Calculated properties

Cu2CdGeS3Te(0 1 0) in Cm, 4.0 Å thin film by HSE06 → surface energy 0.38 J/m²
RhZn2Ga intermetallic in P6_3/mmc, (0001) slab, 7.9 Å thin film by PBEsol → surface energy 1.18 J/m²
HfZrCN in P3m1, neutral Hf vacancy (next to 3 C and 3 N), relative to the pure elements, supercell of 32 atoms by OFR2 (remark: doubtful: it includes the strain energy of another functional's geometry) → defect formation energy 6.79 eV
In2Se in Cmcm, (001) surface, 9.0 Å film by SOGGA (remark: doubtful: it includes the strain energy of another functional's geometry) → surface energy 0.35 J/m²
magnesium cadmium zinc sulfide (Mg2CdZn3S6) in Cm, neutral Cd on the Mg site (site 2 of 2), relative to the pure elements, supercell of 24 atoms by r²SCAN+SOC → defect formation energy 1.77 eV
CoNi2Cu3Al6 intermetallic in Cmmm, neutral Al vacancy (14-fold site), simulation box of 24 atoms by HSE06 → density of states within about 0.4 eV of the Fermi level 0.259 states/eV per atom, spin polarisation near the Fermi level -9.69 %, net spin moment of the cell 2.945 μB, largest spin moment on one atom 1.520 μB
Ru2GeSi in Fm-3m, Fe substituting for Ru, 1 in 16 by TM → density of states within about 0.4 eV of the Fermi level 0.201 states/eV per atom
RhAl6Ge2 in P-62m by HSE06 (remark: doubtful: it includes the strain energy of another functional's geometry) → energy of formation -0.33 eV per atom
Mn6Ga5Al intermetallic in Cmmm, (0 1 0) slab, 17.1 Å thin film by PBEsol → density of states within about 0.2 eV of the Fermi level 0.611 states/eV per atom, largest spin moment on one atom 2.978 μB
CoSb2-type RhP2 by rev-vdW-DF2 (remark: doubtful: it includes the strain energy of another functional's geometry) → energy of formation -0.68 eV per atom
SrMgZn intermetallic in P4/nmm, (0 0 1) slab, 8.0 Å thin film by r²SCAN+rVV10+SOC → work function 2.38 eV
tantalum niobium molybdenum sulfide (Ta3NbMoS10) in R3m, neutral S vacancy (site 4 of 10), relative to the pure elements, supercell of 45 atoms by PET-OMat-S (machine-learned potential) (remark: doubtful: it includes the strain energy of another functional's geometry) → defect formation energy 3.05 eV
Ba2Cd2Se3SO16 in P1 by MACE-MPA-0 (machine-learned potential) → bulk modulus 40 GPa
zirconium cobalt germanide (Zr3CoGe2) in Pnma, (0 0 1) slab, 10.4 Å thin film by r²SCAN+rVV10 (remark: doubtful: it includes the strain energy of another functional's geometry) → surface energy 2.04 J/m²
magnesium beryllium sulfide (MgBe2S3) in Cc, I on the S site (next to 2 Be), 1-in-18 replacement by r²SCAN → lattice constant a 6.318 Å, lattice constant b 11.09 Å, lattice constant c 6.200 Å, mean distance from the doped site to its 2 nearest neighbours 2.554 Å, change in volume per atom 2.030 %
In7P3As4 in R3, Ge on the As site (site 2 of 2), 1-in-8 replacement by LDA (remark: doubtful: it includes the strain energy of another functional's geometry) → substitution energy 1.22 eV
Hf4Mn2Fe5Co intermetallic in C2/m by HISS (remark: doubtful: it includes the strain energy of another functional's geometry) → energy of mixing from Hf2MnCo3 and Hf2MnFe3 in the R-3m structure -20.04 meV/atom
calcium aluminum nitride (Ca4Al2N), (110)-oriented slab, roughly 8 angstroms thick, using the ordered phase's crystallographic axes, outermost calcium atoms replaced by barium by PBEsol → mean distance to the nearest neighbour 2.439 Å, height between the outermost atoms 8.376 Å, distance from a replaced site to the nearest atom of the rest of the film 2.386 Å
SrPtWO6 in P312, neutral F interstitial, 27-atom cell by HSE06 → computed widest gap near the Fermi level 1.917 eV, computed gap between filled and empty levels 1.917 eV, net spin moment of the cell 1 μB, largest spin moment on one atom 0.545 μB
Mg4ZrZn5 intermetallic in P4/mmm, (1 1 0) slab, 6.8 Å thin film by r²SCAN → mean distance to the nearest neighbour 2.798 Å, distance between the film's outermost nuclei 4.944 Å, shortest distance between two atoms 2.741 Å
Y2Au2Pb intermetallic, (100)-oriented slab, thickness: approx. 8 Å by HSE06 → computed band gap 0.00 eV
Ni3Bi2Te2, (001) film, about 12 Å thick (on the ordered crystal's own axes) by HSE06 → density of states within about 0.2 eV of the Fermi level 0.465 states/eV per atom
ilmenite-type ZnSnO3, Re on the Zn site, 1-in-8 replacement by HSE06 → computed widest gap near the Fermi level 1.756 eV, computed gap between filled and empty levels 1.342 eV, net spin moment of the cell 3 μB [measured: undoped ZnSnO3 (R-3): band gap 3.7 eV (powder, optical absorption)]
Pd7Au3Zn2 in Fmmm by vdW-DF3-opt1 → density of states within about 0.4 eV of the Fermi level 0.749 states/eV per atom
LuCuIn intermetallic in P31m, Zr on the Lu site, 1-in-9 replacement by HSE06 → density of states within about 0.4 eV of the Fermi level 0.304 states/eV per atom
portlandite (CaH2O2), neutral O vacancy, relative to the pure elements, supercell of 45 atoms by MS0 (remark: doubtful: it includes the strain energy of another functional's geometry) → defect formation energy 4.07 eV
beryllium iron ruthenium silicide (Be4FeRu3Si4) in Imm2 by r²SCAN → mean distance from Fe to its 10 nearest neighbours 2.416 Å
TaCoAl in P-62m by mBEEF (remark: doubtful: it includes the strain energy of another functional's geometry) → energy of formation -0.36 eV per atom
potassium bismuth oxide (KBiO2) in C2/c, Sn on the Bi site, 1-in-8 replacement by HSE06 → computed widest gap near the Fermi level 1.569 eV, computed gap between filled and empty levels 1.569 eV, net spin moment of the cell 1 μB, largest spin moment on one atom 0.128 μB
SrCu2AsSb in P4/nmm by SevenNet-0 (machine-learned potential) → energy of formation -0.47 eV per atom
scandium indium nitride (ScInN2) in P3m1, Pb on the Sc site (site 1 of 3), 1-in-9 replacement by LAK → computed widest gap near the Fermi level 0.874 eV, computed gap between filled and empty levels 0.172 eV
2H-CuAlO2, P on the Cu site, 1-in-8 replacement by HSE06 (remark: doubtful: it includes the strain energy of another functional's geometry) → substitution energy 1.77 eV